Simulation summary

ScB3N4 (space group Pmm2) / PET-OMAD-S (machine-learned potential) (remark: doubtful: it includes the strain energy of another functional's geometry) / formation energy from the elements -0.6 eV/atom
orthorhombic HfSnO4 (space group Cmmm, #65), shear strain of +3% between the [010] and [001] directions / DFT-PBE / calculated energy band gap 2.4 eV
InGaPAs (space group R3m), +2.4% biaxial strain in the (0001) plane / DFT (LDA) / volume 24 Å³/atom
monoclinic Mo2CoS4 (space group C2/m, #12), under biaxial strain of +1.5% in the (001) plane / DFT-PBEsol / near-Fermi-level density of states (DOS, window half-width ≈ 0.2 eV) 0.545 states/eV per atom / ΔE vs. the undeformed cell 4.776 meV per atom / average in-plane stress (tensile positive) 3.501 GPa
zinc-blende cadmium sulfide / PET-MAD-S 1.6 (machine-learned potential) / volume 25 Å³/atom; vs experimental value: volume = 24.81 Å³/atom (diffraction)
trigonal MnWSb2 (space group P-3m1, #164) / DFT-PBE / volume 21 Å³/atom
orthorhombic W3ZrSe8 (space group Pmm2, #25), under uniaxial strain of +0.5% in the [001] direction / DFT-PBEsol / near-Fermi-level density of states (DOS, window half-width ≈ 0.4 eV) 0.321 states/eV per atom
BaCaHfZrO6 (space group I-4), +1% biaxial strain in the (100) plane / DFT-PBEsol / calculated energy band gap 3.8 eV
monoclinic Ag5Cl4Br (space group C2/m, #12), under biaxial strain of -1.5% in the (001) plane / DFT-PBEsol / a 12.66 angstrom / lattice constant b 3.835 angstrom / cell length c 9.732 angstrom / ρ 6.149 g/cm^3 / average distance from each atom to its closest neighbor 2.702 angstrom / min. Br–1NN distance 2.795 angstrom
tetragonal BaPtSi3 (space group I4mm, #107), under uniaxial strain of -0.5% in the [001] direction / RPBE / volume 20 Å³/atom
trigonal GaAl2As3 (space group P3m1, #156), under uniaxial strain of +1.6% in the [1-100] direction / MS2 / directionally averaged hole effective mass (harmonic mean) 0.214 m₀ / ΔE vs. the undeformed cell 2.149 meV per atom / uniaxial tensile stress (negative in compression) 1.870 GPa
hexagonal Zr4Al3C6 (space group P63/mmc, #194), shear strain of +2.4% between the [0001] and [11-20] directions / DFT-PBEsol / average distance from each atom to its closest neighbor 2.152 angstrom / min. Al–1NN distance 1.923 angstrom / d_max from Al to its first coordination shell 2.056 angstrom
cubic CoNi3Si8 (space group Pm-3m, #221) / DFT-PBE / volume 13 Å³/atom
cubic MgCo2O4 (magnesium cobaltite) (space group Fd-3m, #227), initial structure: Fd-3m / DFT-PBE / compression modulus 193 GPa
tetragonal Zr2SiN4 (space group I-42d, #122) / DFT-PBE / ρ 4.938 g/cm^3 / average distance from each atom to its closest neighbor 1.848 angstrom / a 7.311 angstrom / cell length c 6.708 angstrom / Zr-site bond length averaged over the 4 nearest neighbours 2.134 angstrom
La2TaPO8 (space group Cm) / DFT-PBE / calculated energy band gap 2.5 eV